Computed values

Within PBEsol on HSE06 bands+SOC, magnesium silicide (Mg2Si) (Fm-3m) (+3% uniaxial strain along [001]) is found to have an orientation-averaged electron mobility at room temperature of 451.5 cm² V⁻¹ s⁻¹, an electron mobility along the stress direction at room temperature of 528.5 cm² V⁻¹ s⁻¹, an average μe perpendicular to the stress direction at room temperature of 413.1 cm² V⁻¹ s⁻¹, a directionally averaged hole mobility at room temperature of 216.2 cm² V⁻¹ s⁻¹, a longitudinal hole mobility μh (along the stress, T = 300 K) of 193.0 cm² V⁻¹ s⁻¹ and a μp (⊥ stress, avg., 300 K) of 227.8 cm² V⁻¹ s⁻¹. As measured, unstrained Mg2Si (Fm-3m) has an electron mobility of 405 cm²/(V s) (300 K, Hall mobility). As measured, unstrained Mg2Si (antifluorite, Fm-3m) has a hole mobility of 70 cm²/(V s) (298 K).

zinc oxide (ZnO) (+3.6% biaxial strain in the (0001) plane) was studied in PBEsol on HSE06 bands+SOC, where its orientation-averaged electron mobility at room temperature equals 277.2 cm² V⁻¹ s⁻¹, its μn (∥ strain plane, avg., 300 K) equals 316.5 cm² V⁻¹ s⁻¹ and its μe,⊥(300 K) along the strain-plane normal equals 198.4 cm² V⁻¹ s⁻¹. Measurements on unstrained ZnO (wurtzite, P63mc) find an electron mobility of 200 cm²/(V s) (bulk).